1. NiPd6Zn2Tl in P4/nmm: r2SCAN meta-GGA largest atomic magnetic moment 0.93 Bohr magnetons, μ0M 0.00 T, abs((N_↑ − N_↓)/(N_↑ + N_↓)) at EF 0.0 %, ferromagnetic stabilization energy relative to the lowest competing magnetic order -1 meV per magnetic atom
2. TlBaLuF6 in P-6: DD-r²SCANH with spin-orbit coupling Eg^dir − Eg (DD-r2SCANH) 0.00 eV
3. FePtO3(OH) in P21: r²SCAN+U D_calc 7.99 g/cm^3
4. AgAlS2 in Pmc21: HSE06 hybrid DFT theoretical bandgap energy 2.82 eV [measured: AgAlS2 (chalcopyrite, I-42d): band gap = 3.13 eV]
5. Hf2GaSb3 in P-4m2: r2SCAN meta-GGA net spin moment 0.00 μ_B/atom
6. Li3Tl in Fm-3m: DFT (PBE) mean atomic volume 18.6 A^3/atom [measured: volume = 18.55 Å³/atom (diffraction)]
7. Cs2Bi2Ga2O7 in P-3m1: HSE06 hybrid DFT theoretical bandgap energy 4.64 eV
8. Rb3YF6 in I4/mmm: r2SCAN meta-GGA mean atomic volume 23.5 A^3/atom [measured: volume = 20.16 Å³/atom (diffraction)]